Al2HgS3 in P-3m1 by r2SCAN => mean atomic volume 22.3 Å3/atom
Mo2S4Se3 in C2 by r²SCAN+rVV10 => mean atomic volume 23.2 Å3/atom
Ca7GeSb16Zn16 in Cm by HSE06 => mean atomic volume 25.5 Å3/atom
BaHg2S3 in C2 by r²SCAN+rVV10 => mean atomic volume 28.3 Å3/atom
Ca3Cu3Hf8SrTe6Y2 in I4/mmm by r2SCAN => mean atomic volume 25.6 Å3/atom
Ir3NiSi2 in P-4m2 by r2SCAN => mean atomic volume 14.2 Å3/atom
Al2DyLaO6 in Pmn2_1 by r2SCAN => mean atomic volume 10.6 Å3/atom
C6Ta4W3 in R3 by r2SCAN => mean atomic volume 11.3 Å3/atom
O3Sn2Sr in Ibca by HSE06 => mean atomic volume 20.9 Å3/atom
Mg2CdP2 in I-42d by r2SCAN => mean atomic volume 22.6 Å3/atom
AgCTi2 in R-3m by r2SCAN => mean atomic volume 14.1 Å3/atom
CoCrNbNiO6 in R-3 by r²SCAN+rVV10 => mean atomic volume 10.3 Å3/atom
CaIr2Si in Cmcm by r2SCAN => mean atomic volume 17.0 Å3/atom
Hf2GaSb3 in P-4m2 by r2SCAN => mean atomic volume 22.1 Å3/atom
brown phase BaCuNd2O5 by r2SCAN => mean atomic volume 14.6 Å3/atom; vs experiment: volume 14.52 Å³/atom (diffraction)
AcRh2Ge in Cmcm, no spin by r2SCAN => mean atomic volume 21.2 Å3/atom
TmLu3Al8 in P3m1 by r2SCAN => mean atomic volume 19.1 Å3/atom
ordered MgTe0.2Se0.6S0.2 in Cm by HSE06+D3 => mean atomic volume 19.9 Å3/atom
C3NTa5 in Cm by r2SCAN => mean atomic volume 11.9 Å3/atom
Ga5In4P9 in I-4m2 by r2SCAN => mean atomic volume 22.6 Å3/atom
BeCo3Hf2 in R-3m by r2SCAN => mean atomic volume 13.2 Å3/atom
Bi12Ga11MnO48 in Cmmm by HSE06 => mean atomic volume 11.7 Å3/atom
CuMg8Ni15O24 in Cm by HSE06 => mean atomic volume 9.2 Å3/atom
Cd6Ti2V5W5 in Pmma by r2SCAN => mean atomic volume 17.0 Å3/atom